DFT results

HSE06 predicts that cubic Mo₃Ni [Pm3̄n] (in the Ta₃Ni lattice) has a calculated band gap E_g of 0.00 eV.
PBEsol predicts that RuIrNi2Si8 [P4/mmm] has a calculated band gap E_g of 0.00 eV.
HSE03 gives tetragonal ZrTiNi [P4/nmm] (in the ZrTiPd lattice) a calculated band gap E_g of 0.00 eV.
TASK predicts that orthorhombic InGa₂N₂As [Imm2] has a calculated band gap E_g of 0.00 eV.
HSE06 gives rhombohedral ordered In₀.₇₅Al₀.₂₅P₀.₂₅As₀.₇₅ [R3m] (ε_[11̄00] = +1.5%, uniaxial) a calculated band gap E_g of 0.96 eV.
In experiments on unstrained HgS (red HgS, P3121), the band gap is 2.1 eV. LDA gives cinnabar (HgS) [P3₂21] ((101̄0) biaxial strain, ε = -1.5%) a calculated band gap E_g of 1.21 eV.
HISS+SOC predicts that tetragonal TaPO₅ [P4/nmm] has a calculated band gap E_g of 6.38 eV.
HSE06 gives Ti2AgGa [Fm-3m] (on the lattice of Sc2AgGa) a calculated band gap E_g of 0.00 eV.
LDA gives tetragonal B₂CS [I4̄2d] a calculated band gap E_g of 1.18 eV.
HSE06 predicts that La4Pt2Cu3Ag3 [Fmm2] (remark: doubtful: it relaxed to a cell whose proportions differ from the given one's by over 8%) has a calculated band gap E_g of 0.00 eV.
r2SCAN gives trigonal PdB [P3̄m1] a calculated band gap E_g of 0.00 eV.
HSE06 predicts that LiZnSBr [P3m1] (on the lattice of LiCdSBr) has a calculated band gap E_g of 2.78 eV.
PBEsol predicts that L21 MnIr₂Al has a calculated band gap E_g of 0.00 eV.
HSE06 gives hexagonal WV₃C₄ [P6̄m2] (in the WMo₃C₄ lattice) a calculated band gap E_g of 0.00 eV.
HSE06 gives orthorhombic CuSi₂P₃ [Imm2] a calculated band gap E_g of 0.30 eV.
r2SCAN gives monoclinic Sr₄CdPbP₂As₂ [Pm] a calculated band gap E_g of 0.99 eV.
As measured, unstrained LiO (P63/mmc) has an optical gap of 3.0 eV (powder, 295 K, UV/Vis diffuse reflectance). HSE06 gives Föppl-structure LiO ((0001) biaxial strain, ε = +1.6%) a calculated band gap E_g of 4.29 eV.
DD-RSH-CAM predicts that cubic Cs₃SeO₄F [P4̄3m] (in the Cs₃TeO₄F lattice) has a calculated band gap E_g of 9.00 eV.
PBEsol predicts that ZrTaC [P21/m] has a calculated band gap E_g of 0.00 eV.
DD-r2SCANH gives monoclinic ordered CuIn₀.₅Al₀.₅O₂ [C2/m] a calculated band gap E_g of 2.76 eV.
Measurements on Al2S3 (P61) find a band gap of 4.1 eV. HSE06+D3(BJ) gives trigonal Al₂S₃ [P3m1] a calculated band gap E_g of 2.81 eV.
r2SCAN predicts that MgHg3S3Se [R3m] (on the lattice of CdHg3S3Se) has a calculated band gap E_g of 0.00 eV.
LDA gives HgZnSe2 [I-42d] (at 4.5 GPa) (remark: doubtful: the gap is so narrow that the bands may be crossed or inverted) a calculated band gap E_g of 0.14 eV.
HSE06+D3 predicts that H4SnNCl3 [R3] (at 1.5 GPa) has a calculated band gap E_g of 2.01 eV.